Crystal	Symmetry	Case	measured	Method	Remark	Result
GaAl4As4Sb	I-4m2	-	-	HISS	-	theoretical band gap 2.0 eV
rhombohedral Ba2BiTaO6	-	+2% (10-10) biaxial strain, out-of-plane dimension fixed	Ba2BiTaO6 (R-3): band gap = 3.2 eV (film, 40 nm, optical absorption)	GLLB-SC	doubtful: the cells may differ in a second way, such as a distortion that only some of them made, so their differences needn't come from the stated change	theoretical band gap 4.5 eV
Zr2MnB4	Immm	-	-	r2SCAN+rVV10	-	atomic volume 11 A^3/atom
Ruddlesden–Popper antiperovskite Li7O2Br3	-	-	-	DD-r2SCANH	-	theoretical direct band gap 7.717 eV
Pt2AuLi3	P4/mmm	at 3 GPa	-	CHGNet 0.3.0 (machine-learned potential)	-	atomic volume 14 A^3/atom
PtCoO2 delafossite	-	-	-	r2SCAN+SOC	doubtful: the average over energy may be far from the value at the Fermi level itself, and can even change the other way	average DOS within approximately ±0.2 eV of the Fermi level 0.107 states/eV per atom
TaWRu3	Cmcm	-	-	DFT-LDA	-	average DOS within approximately ±0.2 eV of the Fermi level 0.727 states/eV per atom
LaIn2BiTe4	P2/m	+2.4% biaxial strain in the (001) plane	-	r²SCAN	-	a 8.164 angstrom; cell length b 4.701 angstrom; c-axis lattice parameter 8.090 angstrom; crystallographic density D_x 6.174 g/cc; average nearest-neighbor distance 3.269 angstrom; minimum first-shell distance around Te 3.220 angstrom